At the r²SCAN level, potassium hexafluorotechnetate(IV) (K2TcF6) in P-3m1 shows a volume of 14.8 Å³ per atom. When K2TcF6 (P-3m1) is measured, the volume is 14.91 Å³/atom (213 K, diffraction). According to r²SCAN, the Sr-Ni-In compound SrNiIn4 in Cmcm has an interband ε2 (3 eV) of 12 and an interband ε2 (5 eV) of 4.9.